{"compound": "rhombohedral YAlN2 (yttrium aluminum nitride)", "space_group": "No. 166", "method": "GW (G0W0@PBE)", "theoretical VBM–CBM gap [eV]": 1.47}
{"compound": "hexagonal BP", "space_group": "No. 194", "method": "LDA (VWN)", "theoretical VBM–CBM gap [eV]": 0.00, "expt.": "BP (F-43m): band gap = 2.1 eV"}
{"compound": "rhombohedral Nb2PtNiSi2 (niobium platinum nickel silicide)", "space_group": "No. 166", "system": "lattice parameters set to Nb2CoNiSi2 values", "method": "vdW-DF-cx", "mean density of states in a window of roughly ±0.2 eV centred on EF [states/eV per atom]": 0.717}
{"compound": "delta-Pd2Al3", "space_group": "P-3m1", "system": "+3% biaxial strain in the (11-20) plane, other dimensions held", "method": "PBEsol", "mean density of states in a window of roughly ±0.2 eV centred on EF [states/eV per atom]": 0.245, "mean in-plane normal stress in the tension-positive convention [GPa]": 8.503}